First-principles data

wolframite InTaO4 [P2/c], +2% biaxial strain in the (010) plane | WC | cell volume per atom 12 Å³/atom [observed: unstrained InTaO4 (P2/c): volume = 11.98 Å³/atom (diffraction)]
TaPtSe4 [No. 10], at 1 GPa | r2SCAN+D3(BJ) | longest Ta–neighbour distance in the first coordination sphere 2.598 angstrom | relative volume change -2.741 %
L12 VPt3, +3% biaxial strain in the (001) plane, other dimensions held | r2SCAN | D(E) averaged from about 0.2 eV below to about 0.2 eV above EF 0.931 states/eV per atom | spin polarization ratio near the Fermi energy 51.64 % | maximum site-projected spin moment 1.710 μ_B | energy relative to the unstrained structure 39.88 meV per atom | avg. in-plane stress (+ = tension) 13.43 GPa [observed: unstrained VPt3 (phase not stated): ordered moment = 1 μB (for V, 1.7 K, atomically ordered)]
TiSnS2Se2 [No. 164] | PET-OMat-S+D3(BJ) (machine-learned potential) | formation energy per atom -0.8 eV per atom